Within r2SCAN, Ba1 Ga1 Zn2 (R-3m, no. 166) is found to have an absorption cross section per particle volume (C_abs/V) for a small sphere immersed in water, 400 to 700 nm of 16 μm²/μm³ and an absorption cross section per particle volume (C_abs/V) for a small sphere immersed in water, 700 to 1350 nm of 8.1 μm²/μm³.
W1 Zn6 (Fm-3m, no. 225) was studied in r2SCAN, where its net magnetization equals 0.020 T and its spin polarisation P(E_F) equals -51 %.
BaMg5 (P6/mmm) was studied in r2SCAN, where its intensity reflection coefficient at 450 nm equals 72 %, its intensity reflection coefficient at 550 nm equals 74 %, its intensity reflection coefficient at 633 nm equals 74 % and its intensity reflection coefficient at 650 nm equals 74 %.
Ni4 Pt1 (I4/m, no. 87) was studied in r2SCAN, where its C11 equals 333 GPa, its C12 equals 155 GPa, its C13 equals 183 GPa, its C33 equals 303 GPa, its C44 equals 125 GPa and its C66 equals 102 GPa.
Mn2 S4 Sc1 (P41, no. 76) was studied in r2SCAN, where its density of states effective mass for electrons equals 9.8 m_e, its N_c at 300 K equals 7.7e+20 cm⁻³, its splitting between the lowest CB and the next like-spin CB equals 0.00 eV, its effective mass of a hole (m*_h) equals 8.6 m_e, its m_h* (DOS) equals 7.2 m_e and its effective density of states at the valence band edge at 300 K equals 4.8e+20 cm⁻³.
Mn2 Pt3 Zn1 (P4/mmm, no. 123) was studied in r2SCAN, where its zz component of the Mn electric-field-gradient tensor in its principal axis system equals -1.92 ×10²¹ V/m², its manganese electric field gradient (EFG) asymmetry parameter equals 0.00, its Mn quadrupolar coupling magnitude equals 15.3 MHz, its highest Mn NQR frequency equals 4.59 MHz, its zz component of the Zn electric-field-gradient tensor in its principal axis system equals -2.24 ×10²¹ V/m² and its zinc electric field gradient (EFG) asymmetry parameter equals 0.00.
Within HSE06, C2H5BrN6PbS (P21/c, no. 14) is found to have a calculated lowest direct bandgap of 4.07 eV, a calculated E_g (with SOC) of 3.70 eV and a calculated smallest direct gap including spin–orbit coupling (SOC) of 3.72 eV.
Within r2SCAN, Hf2 Ni6 Pt1 (C2/m, no. 12) is found to have a real part ε_1 of the complex permittivity for 633 nm light of -2.4 and an optical dielectric constant (imaginary part, 633 nm) of 24.
Cs1 S2 Se1 (C2/c, no. 15) was studied in r2SCAN+rVV10, where its calculated bandgap energy equals 0.00 eV.
Within r2SCAN+rVV10, Br6 Nd1 Rb1 Sn1 (P312, no. 149) is found to have an average volume of rubidium atoms by Bader partitioning of 29.7 Å^3, an average volume of neodymium atoms by Bader partitioning of 19.7 Å^3, an average volume of tin atoms by Bader partitioning of 23.4 Å^3 and an average volume of bromine atoms by Bader partitioning of 44.1 Å^3.
CuTaS3 (P21/m) was studied in r2SCAN+rVV10, where its occupation n_3d per Cu atom equals 9.6, its occupied Cu 3d band center relative to the valence band maximum equals -2.47 eV, its occupation n_5d per Ta atom equals 3.7, its occupation n_3p per S atom equals 4.6 and its occupied S 3p band center relative to the valence band maximum equals -3.35 eV.
Within r2SCAN+rVV10, Ho1 P1 Se4 (P-1, no. 2) is found to have an occupation n_5d per Ho atom of 1.8, an occupation n_3p per P atom of 2.9, an occupation n_4p per Se atom of 4.4 and an occupied Se 4p band center relative to the valence band maximum of -2.26 eV.
Within r2SCAN+rVV10, HfNb2Te2 (I4/mmm) is found to have a Nb quadrupolar coupling magnitude of 8.36 MHz, a highest Nb NQR frequency of 1.39 MHz, a zz component of the Te electric-field-gradient tensor in its principal axis system of 1.70 ×10²¹ V/m² and a tellurium electric field gradient (EFG) asymmetry parameter of 0.00.
Within r2SCAN, P2 Sr1 Zn2 (I4/mmm, no. 139) is found to have a C11 of 157 GPa, a C12 of 15.0 GPa, a C13 of 26.9 GPa, a C33 of 119 GPa, a C44 of 7.1 GPa and a C66 of 20.0 GPa.
HfCoAl2 (Cmcm) was studied in r2SCAN, where its DOS(E_F) equals 0.45 per eV per atom.
Within r2SCAN+rVV10, Ag1 Br4 Cu2 Li1 (I-42m, no. 121) is found to have a valence-band hole effective mass within the ab plane of 1.8 m_e and a m_h* (∥ c) of 2.8 m_e.
Within r2SCAN, Ag2 F8 In1 La1 (P2/m, no. 10) is found to have a volume of 14.7 Å3/atom.
Measurements on Ba2CoWO6 (Fm-3m) find an optical gap of 2.6 eV (single crystal, surface photovoltage at room temperature). Within HSE06, double perovskite Ba2CoWO6 is found to have a calculated lowest direct bandgap of 3.67 eV and a calculated E_g (with SOC) of 3.45 eV.
Au3 Pd2 Ti2 (C2/m, no. 12) was studied in r2SCAN, where its intensity reflection coefficient at 450 nm equals 52 %, its intensity reflection coefficient at 550 nm equals 55 %, its intensity reflection coefficient at 633 nm equals 56 % and its intensity reflection coefficient at 650 nm equals 56 %.
Within r2SCAN, Al3 Nb2 Zn3 (Pmmm, no. 47) is found to have a bulk modulus of 136 GPa.
Ca5 Ir2 Zn5 (C2/m, no. 12) was studied in r2SCAN, where its mean Bader effective charge Q_B of Ca equals 1.35 e, its mean Bader effective charge Q_B of Ir equals -1.74 e and its mean Bader effective charge Q_B of Zn equals -0.65 e.
Within r2SCAN+rVV10, Cs2 I2 O1 Rb2 (I4/mmm, no. 139) is found to have a density of states effective mass for electrons of 0.36 m_e, a N_c at 300 K of 5.4e+18 cm⁻³, an E_CB2 − E_CB1 of 0.43 eV, an effective mass of a hole (m*_h) of 1.7 m_e, a m_h* (DOS) of 6.2 m_e and an effective density of states at the valence band edge at 300 K of 3.8e+20 cm⁻³.
Within r2SCAN, F4 Fr3 Li1 (C2/m, no. 12) is found to have an average volume of francium atoms by Bader partitioning of 38.8 Å^3, an average volume of lithium atoms by Bader partitioning of 3.0 Å^3 and an average volume of fluorine atoms by Bader partitioning of 17.9 Å^3.
Ba2 Cu1 Li1 P2 (P-6m2, no. 187) was studied in HSE06, where its calculated lowest direct bandgap equals 1.19 eV and its calculated E_g (with SOC) equals 0.98 eV.